DFT results

Task: estimate the DFT-LDA result for ScCu (Pm-3m) (on the lattice of YCu).
Answer: density of states within about 0.2 eV of the Fermi level 0.781 states/eV per atom and mean Fermi velocity 4.415 10⁵ m/s

Task: estimate the DFT (PBEsol) result for Hf₄N₃ (I4/mmm) (-1% (001) biaxial strain).
Answer: density of states within about 0.2 eV of the Fermi level 0.417 states/eV per atom, energy relative to the unstrained cell 4.276 meV/atom and mean in-plane stress, positive in tension -5.427 GPa

Task: estimate the DFT (PBE) result for Mn₃RuGe₄ (R3) (under 4 GPa).
Answer: density of states within about 0.2 eV of the Fermi level 0.507 states/eV per atom, spin polarisation near the Fermi level -28.78 % and largest spin moment on one atom 2.377 μB

Q: What does DFT (PBEsol) give for NiAg₂Al₅ (Pmm2)?
A: The density of states within about 0.2 eV of the Fermi level is 0.360 states/eV per atom.

Task: estimate the DFT (r2SCAN) result for Si₄CSn₃ (Pm) (+3% uniaxial strain parallel to [010]).
Answer: density of states within about 0.2 eV of the Fermi level 0.128 states/eV per atom, energy relative to the unstrained cell 5.754 meV/atom and uniaxial stress, positive in tension 2.464 GPa

Task: estimate the RPBE+SOC result for PtAg₃ (Cmmm).
Answer: density of states within about 0.2 eV of the Fermi level 0.319 states/eV per atom and mean Fermi velocity 7.690 10⁵ m/s

Task: estimate the DFT (PBE) result for Ga₃NPAs (P3m1) (-1.2% (112̄0) biaxial strain).
Answer: density of states within about 0.2 eV of the Fermi level 0.081 states/eV per atom, energy relative to the unstrained cell 2.667 meV/atom and mean in-plane stress, positive in tension -1.964 GPa

Task: estimate the DFT-LDA result for Cu (copper).
Answer: density of states within about 0.2 eV of the Fermi level 0.298 states/eV per atom, mean Fermi velocity 10.95 10⁵ m/s, shear modulus (Hill average) 61.70 GPa, Young's modulus (Hill average) 166.1 GPa, Poisson's ratio (Hill average) 0.346 and longitudinal speed of sound in a polycrystal 5.250 km/s
In experiments on it, the shear modulus is 48 GPa (bulk), the Young's modulus is 117 GPa (bulk material), the Poisson's ratio is 0.34 (polycrystal, 295 K) and the longitudinal speed of sound is 5.01 km/s (298 K).

Q: What does DFT (PBEsol) give for alpha-WB (I41/amd) (-3% biaxial strain in the (001) plane, other dimensions held)?
A: The density of states within about 0.2 eV of the Fermi level is 0.278 states/eV per atom.

Q: What does DFT-LDA give for Ga₂Se₂Te (R3m)?
A: The density of states within about 0.2 eV of the Fermi level is 0.295 states/eV per atom.

Task: estimate the DFT (r2SCAN) result for PbGeCSi (R3m).
Answer: density of states within about 0.2 eV of the Fermi level 0.353 states/eV per atom and mean Fermi velocity 9.558 10⁵ m/s

Task: estimate the DFT (PBEsol) result for RuIrNiSi₆ (P3m1).
Answer: density of states within about 0.2 eV of the Fermi level 0.378 states/eV per atom